Calculated properties

- orthorhombic LaO4Ta, under biaxial strain of +1.5% in the (001) plane: PET-MAD-S 1.6 (machine-learned potential) volume 14 Å^3/atom; vs experiment: unstrained LaO4Ta (Cmc21): volume = 13.63 Å³/atom (diffraction)
- C3Si5 (Pm, No. 6): PBEsol volume 12 Å^3/atom
- ZnCdO2 (Cm): PBE volume 14 Å^3/atom
- Rb6ClBr5 (C2/m): r2SCAN volume 34 Å^3/atom
- CdHf2MgO6 (R3, No. 146): PBE volume 13 Å^3/atom
- CdHfMoO6 (P312): r2SCAN volume 13 Å^3/atom
- AsGaInP (R3m, No. 160): PBEsol volume 24 Å^3/atom
- C6Ta5Zr (P-3m1, No. 164), under biaxial strain of -2% in the (0001) plane: PBE volume 11 Å^3/atom
- C5Ta3W2 (C2/m, No. 12): r2SCAN volume 11 Å^3/atom
- ε-Fe, under biaxial strain of +2.25% in the (10-10) plane: SevenNet-0 (machine-learned potential) volume 11 Å^3/atom; vs experiment: unstrained Fe (Im-3m): volume = 11.70 Å³/atom (8 K, diffraction)
- pyrochlore La2O7Ti2, ε_[110] = +1.5%, uniaxial: PET-OMAD-S (machine-learned potential) volume 13 Å^3/atom; vs experiment: unstrained La2O7Ti2 (P21): volume = 12.65 Å³/atom (diffraction)
- Pb2TiSnO6 (I4mm): SevenNet-l3i5 (machine-learned potential) volume 13 Å^3/atom
- NbO8Ti2V (Cmm2, No. 35): PBEsol volume 11 Å^3/atom
- MoSi4Zr (Cmme, No. 67): optB88-vdW volume 16 Å^3/atom
- zinc-blende GaAs (F-43m), +3% biaxial strain in the (001) plane: GFN1-xTB (tight binding) volume 25 Å^3/atom; vs experiment: unstrained GaAs (F-43m): volume = 22.59 Å³/atom (diffraction)
- AlBaGeH (P3m1, No. 156): LDA volume 20 Å^3/atom; vs experiment: volume = 21.32 Å³/atom (300 K, diffraction)
- CdS6Si2Zn (R3, No. 146): PBEsol volume 18 Å^3/atom
- Pb2ZrTiO6 (R3m): PBEsol volume 13 Å^3/atom
- Al3As2P (P3m1): LDA volume 22 Å^3/atom
- PtSi2C2Sn (P3m1): PET-MAD-S 1.6 (machine-learned potential) volume 14 Å^3/atom
- GeN8Si4Zr (Pm, No. 6), under biaxial strain of -1.2% in the (001) plane: GFN1-xTB (tight binding) volume 12 Å^3/atom
- SiGe5N8 (Pm), +0.8% uniaxial strain along [010]: PBE volume 12 Å^3/atom
- beta-Br4Ge: rev-vdW-DF2 volume 34 Å^3/atom; vs experiment: volume = 34.68 Å³/atom (93 K, diffraction)
- Co3Ni3Pt2 (P4mm, No. 99): PBEsol volume 12 Å^3/atom